With r2SCAN, we obtain for hexagonal YCo₃Ga₂ [P6/mmm] a lattice parameter a of 8.773 Å and a unit-cell edge length c of 4.006 Å. As measured, it has a = 8.819, c = 4.056 Å (diffraction).
With r2SCAN, we obtain for Ti on the Zr site (site 1 of 2) in monoclinic Zr₃Ta₄C₇ [C2/m] (1 out of 9) a lattice parameter a of 5.567 Å, a length of lattice vector b of 3.214 Å, a unit-cell edge length c of 18.48 Å, a doped-site bond distance d_avg, averaged over the 6 nearest neighbours of 2.264 Å and a lattice volume change on a per-atom basis of -0.982 %.
Calculations on trigonal TiMo₂Si₂C₅ [P3m1] with r2SCAN yield a lattice parameter a of 3.161 Å and a unit-cell edge length c of 13.72 Å.
Calculations on trigonal In₅AlAs₆ [P31m] with r2SCAN yield a lattice parameter a of 7.371 Å and a unit-cell edge length c of 6.996 Å.
With r2SCAN+D3(BJ), we obtain for trigonal TiPtS₃Se [P3m1] a lattice parameter a of 3.523 Å and a unit-cell edge length c of 11.09 Å.
Calculations on UAu2Sn [R-3m] with PBEsol yield a lattice parameter a of 4.909 Å and a unit-cell edge length c of 11.98 Å.
Calculations on Mn on the Ag site in hexagonal AgCuFe₂O₄ [P6̄m2] (1 out of 4) with r2SCAN yield a lattice parameter a of 3.032 Å, a unit-cell edge length c of 11.88 Å, a doped-site bond distance d_avg, averaged over the 2 nearest neighbours of 1.919 Å and a lattice volume change on a per-atom basis of -0.503 %.
Calculations on Mo substituting for Zr in ZrSe3 [P21/m] (1 in 12) with r2SCAN+rVV10 yield a lattice parameter a of 5.369 Å, a length of lattice vector b of 3.741 Å, a unit-cell edge length c of 9.473 Å, a doped-site bond distance d_avg, averaged over the 8 nearest neighbours of 2.668 Å and a lattice volume change on a per-atom basis of -2.003 %.